Calculated properties

- orthorhombic Bi2Se3: r2SCAN+rVV10 V/N 28.4 Å^3/atom [experiment: volume = 28.11 Å³/atom (diffraction)]
- tetragonal PbTiO3 [No. 99], +1.6% biaxial strain in the (001) plane: MACE-MPA-0+D3(BJ) (machine-learned potential) V/N 12.9 Å^3/atom [experiment: unstrained PbTiO3 (P4mm): volume = 12.63 Å³/atom (diffraction)]